Within r²SCAN, Zr4MnCu (P4/mcc) is found to have a maximum spin moment within an atomic sphere of 3.07 μB.
Within r²SCAN, SrBeUN3 (P21/m, No. 11) is found to have a maximum spin moment within an atomic sphere of 0.90 μB.
LiGdPdSn (F-43m, No. 216) was studied in r²SCAN, where its maximum spin moment within an atomic sphere equals 7.10 μB.
TaFeB3 (Cmcm) was studied in r²SCAN, where its maximum spin moment within an atomic sphere equals 1.70 μB.
NaPaCl5 (C2/c, No. 15) was studied in r2SCAN+rVV10, where its maximum spin moment within an atomic sphere equals 0.92 μB, its average spin splitting within 1 eV below the valence band maximum equals 0.001 eV, its mean spin splitting ⟨ΔEs⟩ of the empty bands (lowest 1 eV) equals 0.007 eV and its stabilization energy of the best altermagnetic state over the best competing magnetic state equals 0.0 meV per magnetic atom.
Within r²SCAN, La2Fe2Si2B (C2/m) is found to have a maximum spin moment within an atomic sphere of 1.37 μB.
Within r²SCAN, Hf6VZn5 (Cmmm) is found to have a maximum spin moment within an atomic sphere of 1.94 μB.
Within r2SCAN+U, LiVCl3 (C2/m, No. 12) is found to have a maximum spin moment within an atomic sphere of 2.49 μB.
Ti2MoMn (P4/mmm) was studied in r²SCAN, where its maximum spin moment within an atomic sphere equals 3.47 μB.
Within r²SCAN, LaPdIrO6 (P-31c, No. 163) is found to have a maximum spin moment within an atomic sphere of 0.79 μB.
Ca2Fe2Si2N (C2/m, No. 12) was studied in r²SCAN, where its maximum spin moment within an atomic sphere equals 2.05 μB.
Within r2SCAN+rVV10, Y3ZnTe (C2/m, No. 12) is found to have a maximum spin moment within an atomic sphere of 0.23 μB.
La4MgMo2O12 (P-1, No. 2) was studied in r2SCAN+U, where its maximum spin moment within an atomic sphere equals 0.50 μB.
Within r2SCAN+U, SrLaMnSbO6 (Pc, No. 7) is found to have a maximum spin moment within an atomic sphere of 4.21 μB and a stabilization energy of the best altermagnetic state over the best competing magnetic state of -0.2 meV per magnetic atom.
Within r2SCAN+rVV10, Ra2USe4 (Pbam, No. 55) is found to have a maximum spin moment within an atomic sphere of 2.01 μB, an average spin splitting within 1 eV below the valence band maximum of 0.001 eV, a mean spin splitting ⟨ΔEs⟩ of the empty bands (lowest 1 eV) of 0.002 eV and a stabilization energy of the best altermagnetic state over the best competing magnetic state of 0.1 meV per magnetic atom.
Ba3U2VO9 (P-3m1, No. 164) was studied in r2SCAN+U, where its maximum spin moment within an atomic sphere equals 2.09 μB.
Cu3B7O13Cl (F-43c) was studied in r2SCAN+U, where its maximum spin moment within an atomic sphere equals 0.77 μB, its average spin splitting within 1 eV below the valence band maximum equals 0.004 eV, its mean spin splitting ⟨ΔEs⟩ of the empty bands (lowest 1 eV) equals 0.00 eV and its stabilization energy of the best altermagnetic state over the best competing magnetic state equals 1.7 meV per magnetic atom.
Within r2SCAN+U, Bi2CuPtO6 (P21/c, No. 14) is found to have a maximum spin moment within an atomic sphere of 0.64 μB and a stabilization energy of the best altermagnetic state over the best competing magnetic state of -4.7 meV per magnetic atom.
Within r²SCAN, LaYSc (P4/nmm, No. 129) is found to have a maximum spin moment within an atomic sphere of 0.20 μB.
Within r2SCAN+U, TiOF (P2/m, No. 10) is found to have a maximum spin moment within an atomic sphere of 0.60 μB.
VPt6Sn (P4/mmm) was studied in r²SCAN, where its maximum spin moment within an atomic sphere equals 1.48 μB.
Within r²SCAN, TiFeP (Pnma, No. 62) is found to have a maximum spin moment within an atomic sphere of 2.05 μB, an average spin splitting within 1 eV below the valence band maximum of 0.076 eV, a mean spin splitting ⟨ΔEs⟩ of the empty bands (lowest 1 eV) of 0.046 eV, a max. current spin polarization P_max of 6 % and a stabilization energy of the best altermagnetic state over the best competing magnetic state of 28 meV per magnetic atom.
Within r2SCAN+U, farringtonite-type Co3(PO4)2 is found to have a maximum spin moment within an atomic sphere of 2.64 μB and a stabilization energy of the best altermagnetic state over the best competing magnetic state of -0.8 meV per magnetic atom. Experimentally, it has an ordered moment of 3.49 μB (single crystal, for Co, 4.2 K, single-crystal neutron diffraction).
Within r²SCAN, Mn2RuAs (F-43m, No. 216) is found to have a maximum spin moment within an atomic sphere of 3.54 μB.